First-principles data

- 1T-PdSe$_{2}$ (space group P-3m1, #164), under uniaxial strain of +2% in the [1-100] direction: r2SCAN-L volume 21.0 Å³/atom [measured: unstrained PdSe2 (Pbca): volume = 21.20 Å³/atom (diffraction)]
- Pt$_{7}$V (space group Fm-3m, #225): PET-OMat-S (machine-learned potential) formation energy -0.21 eV/atom
- InPt$_{2}$Zr (space group P4$_{2}$/mmc, #131): PBEsol density of states within about 0.4 eV of the Fermi level 0.652 states/eV per atom, highest zone-centre vibration of the computed cell 226.8 cm⁻¹, energy relative to the Fm-3m order 110.8 meV/atom
- C$_{7}$H$_{3}$ClN$_{2}$O$_{2}$ (space group P-1, #2), (001)-plane biaxial strain: +2.25%, cell clamped out of plane: HSE06+D3 computed band gap 3.89 eV